Simulation summary

rock-salt MgS | PET-OMAD-S (machine-learned potential) | bulk modulus 71 GPa [expt.: bulk modulus 78.9 GPa (powder, high-pressure equation of state)]
ordered ZnS0.5Te0.5 (space group P3m1), under 1 GPa pressure | GGA-PBEsol (remark: doubtful: the gap is so narrow that the bands may be inverted) | electron effective mass 0.12 m_e
Mo (space group Im-3m) | GGA-PBEsol | electrons' mean free path at 300 K 12.70 nm
Al1 As2 In2 Sb1 (space group I-4m2) | PET-MAD-S 1.6 (machine-learned potential) | bulk modulus 56 GPa
rhombohedral GeTe, biaxially strained by +1.6% in the (0001) plane, cell otherwise fixed | r²SCAN | hole mass (harmonic mean over directions) 0.228 m_e | energy relative to the unstrained cell 4.472 meV/atom | mean in-plane stress, positive in tension 1.690 GPa [expt.: GeTe (R3m): hole mass 0.3 m_e (2e+20 carriers per cm³, density-of-states)]
zinc-blende BeTe | PET-MAD-S 1.6 (machine-learned potential) | volume 22.6 Å³/atom
As1 B2 Sb1 (space group R3m), under 8 GPa pressure | GGA-PBEsol (remark: without LO-TO splitting) | highest zone-center phonon 725 cm-1
B19 MoIr (space group Pmma) | GGA-PBEsol | density of states within about 0.2 eV of the Fermi level 0.670 states/eV per atom | mean Fermi velocity 5.757 10⁵ m/s | Drude plasma energy (mean over directions) 6.966 eV | resistivity times mean free path, ρλ (mean over directions) 6.678 10⁻¹⁶ Ω m²
Cu1 Ru2 Ti1 (space group P4/mmm) | GGA-PBEsol | volume 13.2 Å³/atom
Al2 Ta1 Ti1 (space group P4/mmm) | GGA-PBE | density of states within about 0.2 eV of the Fermi level 0.677 states/eV per atom
zinc-blende SiC, under 8 GPa pressure | rev-vdW-DF2 | volume 10.1 Å³/atom [expt.: SiC (F-43m) at ambient pressure: volume 10.35 Å³/atom (diffraction)]
Au1 In1 Pd1 Sn1 (space group P3m1) | GGA-PBEsol | bulk modulus 106 GPa
antifluorite Mg2Pb | GGA-PBEsol | density of states within about 0.2 eV of the Fermi level 0.096 states/eV per atom | shear modulus (Hill average) 23.73 GPa | Young's modulus (Hill average) 59.20 GPa | elastic constant C11 66.24 GPa | elastic constant C12 25.51 GPa | elastic constant C44 26.27 GPa [expt.: shear modulus 28.3 GPa, Young's modulus 68.2 GPa, C11 71.7 GPa, C12 22.1 GPa, C44 30.9 GPa]
RuO2 (space group P42/mnm), +1% biaxial strain in the (001) plane | r²SCAN | resistivity from phonons at 300 K (in the basal plane) 36.63 μΩ cm | resistivity from phonons at 300 K (along c) 40.36 μΩ cm | electron-phonon coupling constant λ 0.853 | electrons' mean free path at 300 K 4.940 nm [expt.: unstrained RuO2 (P42/mnm): resistivity 50 μΩ cm (approximate value), resistivity 36 μΩ cm (along c, 295 K, AC four-probe)]
γ-TiAl (space group P4/mmm) | r²SCAN | elastic constant C13 87.55 GPa | elastic constant C33 185.4 GPa | elastic constant C44 124.5 GPa | Drude plasma energy (mean over directions) 4.984 eV | Drude plasma energy (in the basal plane) 5.180 eV | Drude plasma energy (along c) 4.569 eV
Ni1 Si2 (space group Fm-3m) | GGA-PBE | volume 13.4 Å³/atom [expt.: volume 13.17 Å³/atom (diffraction)]
Cu1 Pt1 (space group P-6m2) | rSCAN | density of states within about 0.2 eV of the Fermi level 0.380 states/eV per atom | mean Fermi velocity 8.320 10⁵ m/s
hexagonal Ag2O (space group P-3m1) | GGA-PBEsol | density of states within about 0.2 eV of the Fermi level 0.626 states/eV per atom | mean Fermi velocity 3.874 10⁵ m/s | Drude plasma energy (mean over directions) 4.838 eV | Drude plasma energy (in the basal plane) 4.793 eV | Drude plasma energy (along c) 4.925 eV | resistivity times mean free path, ρλ (mean over directions) 10.12 10⁻¹⁶ Ω m²
zinc-blende GaAs, biaxially strained by -4.5% in the (001) plane | Tersoff (force field) | volume 21.3 Å³/atom [expt.: unstrained GaAs (F-43m): volume 22.59 Å³/atom (diffraction)]
Al1 As1 B1 N1 (space group R3m), uniaxial [0001] strain of -3% | GGA-PBEsol | computed smallest direct gap 0.839 eV
hexagonal diamond Si (space group P63/mmc), at 4 GPa | HSE06@PBE | computed band gap 0.88 eV [expt.: Si (4H, P63/mmc) at ambient pressure: optical gap 1.2 eV (single crystal)]
Au2SnIn (space group P3m1) | GGA-PBEsol | resistivity times mean free path, ρλ (along c) 9.009 10⁻¹⁶ Ω m²
B1 Ga1 P2 (space group R3m) | PET-OMat-S (machine-learned potential) | bulk modulus 104 GPa
In1 N2 Y1 (space group R-3m) | GGA-PBEsol | density 7.169 g/cm³ | mean distance to the nearest neighbour 2.370 Å | lattice constant a 3.387 Å | lattice constant c 32.41 Å | mean distance from the Y site to its 6 nearest neighbours 2.392 Å